First-principles data

- Cd2MnTe3 (space group P3m1): HSE calculated Eg^dir 1.94 eV, calculated Eg (with SOC) 1.75 eV
- marcasite FeS2: HSE calculated Eg^dir 2.92 eV
- henmilite (Ca2Cu[B(OH)4]2(OH)4): HSE calculated Eg^dir 4.41 eV
- LiCaAlN2 (space group P21/c): HSE calculated Eg^dir 4.04 eV
- Ta2VO6 (space group P42/mnm): HSE calculated Eg^dir 1.63 eV, density 8.11 g/cm3, signed distance to the hull of all other phases (positive above) -45 meV/atom
- Ba4FeNbO8 (space group Cmmm): r2SCAN+U calculated Eg^dir 2.13 eV
- Ba2Bi2O2Te3 (space group C2/m): HSE calculated Eg^dir 1.75 eV
- YSb3Te6 (space group R3m): HSE calculated Eg^dir 0.84 eV, calculated Eg (with SOC) 0.40 eV
- K2Se3 (space group Cmc21): HSE calculated Eg^dir 1.63 eV
- Sr4PbO6 (space group R-3c): r2SCANh calculated Eg^dir 3.60 eV, density 6.20 g/cm3, signed distance to the hull of all other phases (positive above) 35 meV/atom
- Ba2HCl2F (space group P4/nmm): HSE calculated Eg^dir 5.01 eV
- AgAsO2 (space group P21): HSE calculated Eg^dir 3.99 eV
- CdZn4Se4S (space group Imm2): HSE calculated Eg^dir 2.30 eV, calculated Eg (with SOC) 2.19 eV
- Sr6Y2Al4O15 (space group P2/c): HSE calculated Eg^dir 5.82 eV
- Na2Sn2O3 (space group I213): HSE calculated Eg^dir 0.65 eV, calculated Eg (with SOC) 0.49 eV
- ZnCrO(PO4) (space group C2/c): HSE calculated Eg^dir 4.31 eV, density 4.21 g/cm3, signed distance to the hull of all other phases (positive above) 61 meV/atom
- Ba5Nb4O15 (space group P-3m1): HSE calculated Eg^dir 4.17 eV; vs experiment: smallest direct gap 3.9 eV (powder, diffuse reflectance)
- BaZn2O3 (space group Immm): HSE calculated Eg^dir 3.72 eV
- periclase (MgO): r2SCANh calculated Eg^dir 6.64 eV, density 3.63 g/cm3, signed distance to the hull of all other phases (positive above) -1589 meV/atom; vs experiment: band gap 7.5 eV (rocksalt, direct), density 3.584 g/cm³ (X-ray diffraction)
- Zn3WN4 (space group Pmn21): r2SCANh calculated Eg^dir 3.96 eV, calculated Eg (with SOC) 3.75 eV, density 7.45 g/cm3, signed distance to the hull of all other phases (positive above) -186 meV/atom; vs experiment: band gap 4.0 eV (powder, diffuse reflectance)
- Ba2ZnF6 (space group I4/mmm): HSE calculated Eg^dir 8.12 eV
- Ag2HgSiSe4 (space group I-42m): HSE calculated Eg^dir 0.99 eV, density 6.07 g/cm3, signed distance to the hull of all other phases (positive above) 5 meV/atom
- BeFeTe2 (space group P-4m2): HSE calculated Eg^dir 2.44 eV
- Ca5Se4S (space group Immm): HSE calculated Eg^dir 3.31 eV
- AlNb3O9 (space group P-6c2): HSE calculated Eg^dir 5.53 eV, calculated Eg (with SOC) 5.35 eV
- KAlTe2 (space group I4/mcm): r2SCAN+rVV10 calculated Eg^dir 2.18 eV
- CsLaCdTe3 (space group Cmcm): HSE calculated Eg^dir 2.46 eV
- La3SbO3 (space group C2/m): HSE calculated Eg^dir 1.41 eV, density 6.31 g/cm3, signed distance to the hull of all other phases (positive above) -10 meV/atom
- perovskite NdScO3: HSE (remark: 4f levels left out) calculated Eg^dir 6.15 eV; vs experiment: NdScO3 (Pnma): optical gap 5.52 eV (extrapolated as a direct edge, at an unstated temperature, by spectroscopic ellipsometry, on a film)
- spinel CdAl2O4 (space group Fd-3m): HSE calculated Eg^dir 4.48 eV, calculated Eg (with SOC) 4.47 eV
- BaZnF4 (space group Cmc21): HSE calculated Eg^dir 7.14 eV
- BaAgTeF (space group P4/nmm): HSE calculated Eg^dir 2.52 eV